Task: estimate the PBE+D3(BJ) result for rhombohedral Bi2Te3 [R-3m] (-1.5% equibiaxial strain in (0001)).
Answer: unit cell dimension a 4.318 Å, lattice constant c 30.61 Å, density 8.069 g/cm^3, mean nearest-neighbour (NN) spacing 3.090 Å, shortest bond length from Bi to its first coordination sphere 3.056 Å and distance from Bi to its farthest first-shell neighbor 3.226 Å
When unstrained Bi2Te3 (hexagonal, R-3m) is measured, the density is 7.74 g/cm³ (298 K). When unstrained Bi2Te3 (rhombohedral alpha, R-3m) is measured, a = 4.383 Å (hexagonal setting).

Task: estimate the PBEsol result for La2ZrTiO7 [Cmc21] (+2% uniaxial strain along [100]).
Answer: unit cell dimension a 4.069 Å, b-axis lattice constant 26.83 Å, lattice constant c 5.494 Å, density 5.858 g/cm^3, mean nearest-neighbour (NN) spacing 2.054 Å and shortest bond length from Ti to its first coordination sphere 1.816 Å

Task: estimate the PBE result for hcp Y (under 8 GPa pressure).
Answer: unit cell dimension a 3.454 Å, lattice constant c 5.425 Å, density 5.269 g/cm^3, mean nearest-neighbour (NN) spacing 3.366 Å, shortest bond length from Y to its first coordination sphere 3.366 Å and distance from Y to its farthest first-shell neighbor 3.454 Å
As measured, Y (hcp, P63/mmc) at ambient pressure has a density of 4.47 g/cm³ (293 K). As measured, Y (α-Y, Mg type, P63/mmc) at ambient pressure has a = 3.648, c = 5.732 Å.

Q: What does PBEsol give for orthorhombic VSe [Cmcm] (+3% equibiaxial strain in (001))?
A: The unit cell dimension a is 3.892 Å, the b-axis lattice constant is 6.131 Å, the lattice constant c is 5.735 Å, the density is 6.305 g/cm^3, the mean nearest-neighbour (NN) spacing is 2.564 Å and the shortest bond length from Se to its first coordination sphere is 2.564 Å.

Q: What does PBE+D3(BJ) give for trigonal ordered SnS1.5Se0.5 [P3m1] (-1.2% equibiaxial strain in (0001))?
A: The unit cell dimension a is 3.663 Å, the lattice constant c is 11.89 Å, the density is 4.957 g/cm^3, the mean nearest-neighbour (NN) spacing is 2.599 Å, the shortest bond length from S to its first coordination sphere is 2.579 Å and the distance from S to its farthest first-shell neighbor is 2.587 Å.

Task: estimate the PBE result for tetragonal ordered Cd0.2Zn0.8Se [I-4m2] (-2% [001] uniaxial strain).
Answer: unit cell dimension a 4.143 Å, lattice constant c 28.70 Å, density 5.183 g/cm^3, mean nearest-neighbour (NN) spacing 2.504 Å, shortest bond length from Zn to its first coordination sphere 2.485 Å and distance from Zn to its farthest first-shell neighbor 2.491 Å

Task: estimate the r2SCAN result for monoclinic Mg2CdZn3O6 [Cm] (-2.25% [001] uniaxial strain).
Answer: unit cell dimension a 12.10 Å, b-axis lattice constant 3.328 Å, lattice constant c 7.614 Å, density 5.058 g/cm^3, mean nearest-neighbour (NN) spacing 1.979 Å and shortest bond length from Cd to its first coordination sphere 2.153 Å

Q: What does PBEsol give for trigonal W2Mo [P-3m1] (-1.5% equibiaxial strain in (0001))?
A: The unit cell dimension a is 4.386 Å, the lattice constant c is 2.765 Å, the density is 16.71 g/cm^3, the mean nearest-neighbour (NN) spacing is 2.693 Å, the shortest bond length from W to its first coordination sphere is 2.693 Å and the distance from W to its farthest first-shell neighbor is 2.765 Å.

Task: estimate the PBEsol result for Si2CN4 [Aea2] (+1.2% biaxial strain in the (001) plane).
Answer: unit cell dimension a 5.569 Å, b-axis lattice constant 14.15 Å, lattice constant c 4.834 Å, density 2.166 g/cm^3, mean nearest-neighbour (NN) spacing 1.504 Å and shortest bond length from Si to its first coordination sphere 1.708 Å
In experiments on Si2CN4 (Aea2), a = 5.44, b = 13.58, c = 4.81 Å (powder, diffraction, on the paper's own axes).

Task: estimate the PBEsol result for MgZnSnGeO6 [R3].
Answer: unit cell dimension a 5.136 Å, lattice constant c 13.87 Å, density 5.925 g/cm^3 and mean nearest-neighbour (NN) spacing 1.953 Å

Task: estimate the r2SCAN result for anti-CdCl2-type Cs2O [R-3m] (at 0.5 GPa).
Answer: unit cell dimension a 4.175 Å, lattice constant c 19.51 Å, density 4.768 g/cm^3, mean nearest-neighbour (NN) spacing 2.846 Å, shortest bond length from O to its first coordination sphere 2.846 Å and distance from O to its farthest first-shell neighbor 2.846 Å
Experimentally, Cs2O (C19 (CdCl2 type), R-3m) at ambient pressure has a = 4.28 Å. Experimentally, Cs2O (R-3m) at ambient pressure has a density of 4.65 g/cm³.

Task: estimate the PBE result for MgCdGe2O4 [Pm].
Answer: unit cell dimension a 5.751 Å, b-axis lattice constant 3.305 Å, lattice constant c 7.773 Å, density 3.969 g/cm^3, mean nearest-neighbour (NN) spacing 1.953 Å and β angle of the conventional unit cell 101.6 °

Q: What does PBE give for tetragonal WGeSi [I4mm] (-2.4% [110] uniaxial strain)?
A: The unit cell dimension a is 3.251 Å, the lattice constant c is 8.126 Å, the density is 11.01 g/cm^3, the mean nearest-neighbour (NN) spacing is 2.622 Å, the shortest bond length from Ge to its first coordination sphere is 2.656 Å and the distance from Ge to its farthest first-shell neighbor is 2.717 Å.

Task: estimate the PBE result for tetragonal Ca2Mn2N [P4/mmm] (+0.5% equibiaxial strain in (001)).
Answer: unit cell dimension a 5.086 Å, lattice constant c 3.738 Å, density 3.505 g/cm^3, mean nearest-neighbour (NN) spacing 2.396 Å, shortest bond length from Mn to its first coordination sphere 1.869 Å and distance from Mn to its farthest first-shell neighbor 3.156 Å

Task: estimate the PBE+D3(BJ) result for rhombohedral ScBi2SbTe6 [R3m].
Answer: unit cell dimension a 4.268 Å, lattice constant c 60.60 Å, density 7.034 g/cm^3, mean nearest-neighbour (NN) spacing 3.010 Å, shortest bond length from Sb to its first coordination sphere 2.983 Å and distance from Sb to its farthest first-shell neighbor 3.177 Å

Task: estimate the PBE result for orthorhombic ordered Hf0.75Zr0.25O2 [Pmm2] (-1.2% equibiaxial strain in (100)).
Answer: unit cell dimension a 3.632 Å, b-axis lattice constant 7.108 Å, lattice constant c 5.179 Å, density 9.374 g/cm^3, mean nearest-neighbour (NN) spacing 2.066 Å and shortest bond length from Zr to its first coordination sphere 2.068 Å

Q: What does r2SCAN give for Ag2ZnSnS4 [I-4]?
A: The unit cell dimension a is 5.818 Å, the lattice constant c is 10.86 Å, the density is 4.770 g/cm^3, the mean nearest-neighbour (NN) spacing is 2.402 Å and the minimum Sn–neighbor distance d_min is 2.420 Å.
Experiment gives Ag2ZnSnS4 (I-4) a = 5.786, c = 10.829 Å (pirquitasite, X-ray diffraction) and a density of 4.822 g/cm³ (pirquitasite, X-ray density, natural mineral).

Task: estimate the PBEsol result for trigonal PbSi2CGe2 [P3m1].
Answer: unit cell dimension a 3.218 Å, lattice constant c 12.24 Å, density 6.362 g/cm^3 and mean nearest-neighbour (NN) spacing 2.270 Å

Task: estimate the PBE result for K4CrPtF12 [R-3m] (+1.5% biaxial strain in the (0001) plane).
Answer: unit cell dimension a 6.077 Å, lattice constant c 28.97 Å, density 3.395 g/cm^3, mean nearest-neighbour (NN) spacing 2.142 Å, shortest bond length from F to its first coordination sphere 1.844 Å and distance from F to its farthest first-shell neighbor 1.964 Å

Q: What does PBEsol give for orthorhombic ordered Sn0.25Ge0.5Si0.25O2 [Cmmm] (-0.5% [100] uniaxial strain)?
A: The unit cell dimension a is 6.204 Å, the b-axis lattice constant is 6.343 Å, the lattice constant c is 5.877 Å, the density is 6.032 g/cm^3, the mean nearest-neighbour (NN) spacing is 1.859 Å and the shortest bond length from Si to its first coordination sphere is 1.779 Å.

Task: estimate the PBEsol result for tetragonal BaPdNiAs2 [I-4m2].
Answer: unit cell dimension a 4.268 Å, lattice constant c 11.24 Å, density 7.335 g/cm^3, mean nearest-neighbour (NN) spacing 2.637 Å, shortest bond length from As to its first coordination sphere 2.439 Å and distance from As to its farthest first-shell neighbor 2.439 Å

Task: estimate the PBEsol result for monoclinic MnVSi2 [P21] (-1.2% [010] uniaxial strain).
Answer: unit cell dimension a 4.591 Å, b-axis lattice constant 4.533 Å, lattice constant c 4.594 Å, density 5.631 g/cm^3, mean nearest-neighbour (NN) spacing 2.309 Å and shortest bond length from Si to its first coordination sphere 2.240 Å

Q: What does PBEsol give for orthorhombic Ni2Si [Pnma]?
A: The unit cell dimension a is 4.907 Å, the b-axis lattice constant is 3.703 Å, the lattice constant c is 7.011 Å, the density is 7.585 g/cm^3 and the mean nearest-neighbour (NN) spacing is 2.302 Å.
In the lab, it shows a = 4.99, b = 3.72, c = 7.03 Å (diffraction, on the paper's own axes) and a density of 7.2 g/cm³ (290 K).

Task: estimate the PBEsol result for monoclinic SnSi3CGe3 [Cm] (+1.5% equibiaxial strain in (010)).
Answer: unit cell dimension a 12.74 Å, b-axis lattice constant 3.733 Å, lattice constant c 6.750 Å, density 4.543 g/cm^3, mean nearest-neighbour (NN) spacing 2.209 Å and shortest bond length from Si to its first coordination sphere 1.922 Å

Q: What does PBEsol give for hexagonal InN (+2% equibiaxial strain in (0001))?
A: The unit cell dimension a is 3.610 Å, the lattice constant c is 5.623 Å, the density is 6.743 g/cm^3, the mean nearest-neighbour (NN) spacing is 2.176 Å, the shortest bond length from N to its first coordination sphere is 2.176 Å and the distance from N to its farthest first-shell neighbor is 2.179 Å.
When unstrained InN (hexagonal, P63mc) is measured, a = 3.548 Å and the density is 6.88 g/cm³ (298 K).

Q: What does PBE give for Ti3NiSi4 [Pmm2] (at 16 GPa)?
A: The unit cell dimension a is 3.666 Å, the b-axis lattice constant is 7.343 Å, the lattice constant c is 3.719 Å, the density is 5.218 g/cm^3, the mean nearest-neighbour (NN) spacing is 2.564 Å and the shortest bond length from Ti to its first coordination sphere is 2.551 Å.

Q: What does PBEsol give for Ruddlesden–Popper Sr3V2O7 (-1% [001] uniaxial strain)?
A: The unit cell dimension a is 3.805 Å, the lattice constant c is 19.99 Å, the density is 5.471 g/cm^3, the mean nearest-neighbour (NN) spacing is 2.067 Å, the shortest bond length from V to its first coordination sphere is 1.902 Å and the distance from V to its farthest first-shell neighbor is 1.958 Å.
When unstrained Sr3V2O7 (tetragonal, I4/mmm) is measured, a = 3.839, c = 20.25 Å (polycrystal, powder X-ray diffraction).

Q: What does PBE+D3(BJ) give for trigonal TiSn2S5Se [P3m1]?
A: The unit cell dimension a is 3.598 Å, the lattice constant c is 17.29 Å, the density is 4.493 g/cm^3, the mean nearest-neighbour (NN) spacing is 2.538 Å, the shortest bond length from Ti to its first coordination sphere is 2.435 Å and the distance from Ti to its farthest first-shell neighbor is 2.597 Å.

Task: estimate the PBEsol result for TaW2Mo3 [Pm] (-0.75% uniaxial strain along [100]).
Answer: unit cell dimension a 2.723 Å, b-axis lattice constant 4.475 Å, lattice constant c 7.763 Å, density 14.69 g/cm^3, mean nearest-neighbour (NN) spacing 2.707 Å and shortest bond length from Mo to its first coordination sphere 2.685 Å

Task: estimate the rev-vdW-DF2 result for MgCu2O3 [P4mm].
Answer: unit cell dimension a 3.864 Å, lattice constant c 10.00 Å, density 4.436 g/cm^3, mean nearest-neighbour (NN) spacing 1.953 Å, shortest bond length from Mg to its first coordination sphere 1.961 Å and distance from Mg to its farthest first-shell neighbor 1.994 Å

Task: estimate the PBEsol result for HfZrNbN3 [P-3m1].
Answer: unit cell dimension a 3.168 Å, lattice constant c 15.45 Å, density 10.01 g/cm^3, mean nearest-neighbour (NN) spacing 2.221 Å, shortest bond length from N to its first coordination sphere 2.205 Å and distance from N to its farthest first-shell neighbor 2.282 Å

Q: What does PBE+U give for monoclinic MgFe3Hg3O8 [C2/m]?
A: The unit cell dimension a is 11.08 Å, the b-axis lattice constant is 6.387 Å, the lattice constant c is 6.494 Å and the β angle of the conventional unit cell is 124.6 °.